β-germanium telluride / DFT (PBEsol) / computed bandgap 0.17 eV; vs experimental value: GeTe (distorted rock salt, R3m): band gap 0.6 eV
Bi₂SbS (space group R-3m) / hybrid DFT (HSE06) / computed bandgap 0.00 eV
Rb2K2BeP2 (space group R3m) / hybrid DFT (HSE06) / computed bandgap 1.66 eV
Cd3HgS4 (space group P-43m) / B3LYP / computed bandgap 1.88 eV
Ti₄PtCu (space group P4/mmm) / DFT (PBEsol) / computed bandgap 0.00 eV
Si4SeS5O2 (space group P1) / r2SCAN+D3(BJ) / computed bandgap 3.49 eV
Sr₃Ca₃CoCu₂Al₃ (space group Cm), P = 0.5 GPa / HSE03+SOC / computed bandgap 0.00 eV
RbLi₂InBr₅Cl (space group P1) / WC / computed bandgap 2.84 eV
SrTiP₂O₈ (space group P-3) / vdW-DF3-opt1 / computed bandgap 2.78 eV; vs experimental value: SrTiP2O8 (phase not stated): optical gap 3.6 eV (UV absorption edge, UV-Vis absorption)
MgRuAgSi (space group F-43m) / DFT (r2SCAN) / computed bandgap 0.00 eV
CaZnTeO₅ (space group C2/c) / AM05+U / computed bandgap 2.20 eV
cadmoselite (cadmium selenide), under biaxial strain of -1% in the (10-10) plane / r2SCAN0 / computed bandgap 2.49 eV; vs experimental value: unstrained CdSe (hexagonal, P63mc): band gap 1.74 eV
Al₂BAs₃ (space group P3m1), +1% [0001] uniaxial strain, lateral dimensions fixed / hybrid DFT (HSE06) / computed bandgap 1.20 eV
TiSnS₄ (space group P3m1) / HISS / computed bandgap 1.63 eV
In₅GaAs₂P₄ (space group C2) / DFT (PBEsol) / computed bandgap 0.36 eV
Lu₄Ir₂AgAuC₂ (space group I4/mmm) / DFT (r2SCAN) / computed bandgap 0.00 eV
In₂Al₃N₄Sb (space group Cm) / hybrid DFT (HSE06) / computed bandgap 0.00 eV
CaHfGa (space group P4/nmm) / WC / computed bandgap 0.00 eV
IrAl (space group Pm) / hybrid DFT (HSE06) / computed bandgap 0.00 eV
ScIn₂AlN₄ (space group Cmmm), -1% uniaxial deformation along [001] / DFT-LDA / computed bandgap 1.18 eV
Rb₂SrCdCl₆ (space group Fm-3m), fixed Cs₂SrCdCl₆ cell / DFT (r2SCAN) / computed bandgap 4.83 eV
SbOF (antimony(III) oxyfluoride) (space group P2₁) / HSE06+D3(BJ) / computed bandgap 4.28 eV
Cd₄Mg₂Se₅Te (space group P3m1), P = 0.5 GPa / hybrid DFT (HSE06) / computed bandgap 1.07 eV
hexagonal barium bromide (space group P-62m), -1.5% uniaxial deformation along [1-100] / rSCAN / computed bandgap 4.28 eV